Simulation summary

According to PET-OMat-S (machine-learned potential), Cu5Al6 (Immm) has a lowest optical phonon frequency at Γ (imaginary shown as negative) of 59.79 cm^-1. As measured, UCoAl4 (P-62m) has a volume of 16.61 Å³/atom (293 K, diffraction). At the PBEsol level, the U-Co-Al compound UCoAl4 (P-62m) shows a volume of 16.0 Å^3/atom. Experiment gives HfSe2 (P-3m1) a band gap of 1.1 eV. At the r2SCAN+rVV10 level, the hafnium selenide HfSe2 (R-3m) shows a theoretical band gap of 0.70 eV. According to r²SCAN, CaZn3In (I4mm) (-2% biaxial strain in the (100) plane) has an out-of-plane strain ε_⊥ for the (100) orientation of 2.420 %.